Calculated properties

a (100)-oriented H4Na2Pd surface (I4/mmm, No. 139) (t_film = 13.1 Å) was studied in HISS, where its computed band gap equals 3.92 eV.
The (100) surface of MgLaSn (P4/nmm) (4.6 Å film) was studied in HISS, where its computed band gap equals 0.00 eV.
The (101) face of Gd2O2Te (gadolinium oxytelluride) (I4/mmm, No. 139) (t_film = 11.2 Å) was studied in r2SCAN, where its computed band gap equals 1.65 eV.
Within HSE06, Mo3V4 (R-3m, No. 166) is found to have a computed band gap of 0.00 eV.
A two-dimensional crystal of C2F6O6S2Zn (R-3, No. 148) (1-layer-thick film) was studied in LDA, where its computed band gap equals 6.07 eV.
A (11-20) surface slab of HfTe (about 7 Å thick, with sulfur in place of the outermost tellurium) was studied in r2SCAN (remark: doubtful: so small a gap may close between the k-points), where its computed band gap equals 0.06 eV.
The (100) surface of Rb2MgCl2I2 (I4/mmm) (10.2 Å film) was studied in HSE06, where its computed band gap equals 4.27 eV.
Within HSEsol, B4CoFe2La2Pt (C222, No. 21) is found to have a computed band gap of 0.00 eV.
The (100) surface of Al2BP2As (I-4m2) (7.3 Å film) was studied in HSE06, where its computed band gap equals 0.83 eV.
Within HSE06, CaGePt (P-62m, No. 189) is found to have a computed band gap of 0.00 eV.
Within HSE06, a (11-20)-oriented MgSrZn surface (P-6m2, No. 187) (t_film = 9.6 Å) is found to have a computed band gap of 0.00 eV.
Within HSE06, a (010)-oriented B4Fe3 surface (Immm, No. 71) (t_film = 7.4 Å) is found to have a computed band gap of 0.00 eV.
Within HISS, the (100) surface of Al6PAs5 (C2) (6.0 Å film) is found to have a computed band gap of 1.28 eV.
Within HSE06, a (110)-oriented Ag4Sn surface (I4/m, No. 87) (t_film = 13.8 Å) is found to have a computed band gap of 0.00 eV.
Within HSE06+D3(BJ), a two-dimensional crystal of orthorhombic copper germanate (2-layer) (remark: not the ground state) is found to have a computed band gap of 3.34 eV. Experiment gives bulk CuGeO3 (Pmma) an optical gap of 3.5 eV (roughly, at an unstated temperature, from the absorption edge).
A (0001) surface slab of Ga2Mn2Si (around 10 Å in thickness, indices relative to the ordered structure's axes, outermost Ga exchanged for Al) was studied in PBEsol+DMFT, where its computed band gap equals 0.00 eV.
The (100) surface of RbSb (P212121) (10.8 Å film) was studied in HISS, where its computed band gap equals 0.22 eV. Experiment gives bulk RbSb (P212121) a band gap of 0.88 eV.
Cu4Mo (I4/mmm, No. 139) was studied in r2SCAN, where its computed band gap equals 0.00 eV.
Within rSCAN, Nb2O6V (C2/m, No. 12) is found to have a computed band gap of 0.73 eV.
A (110) film of Cr3Pd2 (about 8 Å thick, with V for the outermost Cr) was studied in vdW-DF-C09, where its computed band gap equals 0.00 eV.
Within HSE06, a (100)-oriented AsClNbO5Rb surface (P4/nmm, No. 129) (t_film = 13.4 Å) is found to have a computed band gap of 4.84 eV.
Within r2SCAN, a (010)-oriented Fe3MnNi3Pt surface (Imm2, No. 44) (t_film = 9.0 Å) is found to have a computed band gap of 0.00 eV.
Within r2SCAN, a (100)-oriented OSbYZn surface (P4/nmm, No. 129) (t_film = 4.0 Å) is found to have a computed band gap of 0.69 eV.
a (010)-oriented Al6Cu2RuW surface (Amm2, No. 38) (t_film = 4.3 Å) was studied in PBEsol, where its computed band gap equals 0.00 eV.